crystal; space group; functional; ΔH_f [eV/atom]; measured
niobium platinum germanide NbPtGe; Pnma; r2SCAN meta-GGA; -0.6; -
Mg-Nb-Pt compound MgNbPt2; Fm-3m; r2SCAN meta-GGA; -0.6; -
lutetium yttrium scandium oxide Lu8Y7ScO24; P-3m1; r2SCAN0; -3.8; -
LaSi2P6; Cmc21; r2SCAN meta-GGA; -0.6; -
Sr2PoO; R-3m; r2SCAN meta-GGA; -2.0; -
MnAu3(IO3)6; P-1; r2SCAN meta-GGA; -0.3; -
lead bismuth sulfide PbBi4S7; Cm; r2SCAN+rVV10; -0.5; -
ordered Hf0.5Ti0.5O2; Cmmm; r2SCAN meta-GGA; -3.5; HfTiO4 (orthorhombic alpha-PbO2 type, disordered, Pbcn): formation enthalpy = -2034 kJ/mol (powder, 298 K, oxide-melt solution calorimetry with tabulated oxide enthalpies)